Benchmark for Zr2Si (I4/mcm)

Lattice constant c
- expt.: 5.372 Å (diffraction)
- expt.: 5.294 Å (CuAl2 type (C16), X-ray diffraction)
- calculated, DFT (PBE): 5.306 Å
- calculated, DFT (PBEsol): 5.265 Å
- calculated, r2SCAN meta-GGA: 5.295 Å

Resistivity at 300 K
- expt.: 49.4 μΩ cm (tetragonal)
- calculated, phonons alone in r2SCAN, at 300 K: 20.45 μΩ cm
- calculated, r2SCAN meta-GGA: 20.29 μΩ cm
- calculated, DFT (PBEsol): 19.51 μΩ cm

Density
- expt.: 6.04 g/cm³ (Al2Cu type)
- calculated, DFT (PBE): 6 g/cm³
- calculated, r2SCAN meta-GGA: 6.01 g/cm³
- calculated, r2SCAN+rVV10: 6.05 g/cm³
- calculated, optB86b-vdW: 6.08 g/cm³
- calculated, DFT (PBEsol): 6.182 g/cm³

Lattice constant a
- expt.: 6.612 Å (tetragonal)
- expt.: 6.609 Å (C16)
- calculated, DFT (PBE): 6.627 Å
- calculated, r2SCAN meta-GGA: 6.63 Å
- calculated, DFT (PBEsol): 6.555 Å

Band gap
- expt.: 0 eV (tetragonal, metallic, no gap)
- calculated, HSE06 hybrid DFT: 0.00 eV
- calculated, revPBE: 0.00 eV
- calculated, DFT (PBEsol): 0.00 eV
- calculated, r2SCAN meta-GGA: 0.00 eV
- calculated, HSE12s: 0.00 eV
- calculated, r2SCAN+D3(BJ): 0.00 eV
- calculated, TM: 0.00 eV
- calculated, LAK: 0.00 eV
- calculated, revTPSS: 0.00 eV
- calculated, SCAN: 0.00 eV
- calculated, TPSS: 0.00 eV
- calculated, AM05: 0.00 eV
- calculated, DFT-LDA: 0.00 eV
- calculated, DFT (PBE): 0.00 eV

Melting point
- expt.: 1925 °C, or 2198 K (incongruent (peritectic))
- calculated, PET-MAD corrected by r2SCAN, by thermodynamic integration, by a potential corrected by DFT: 2393 K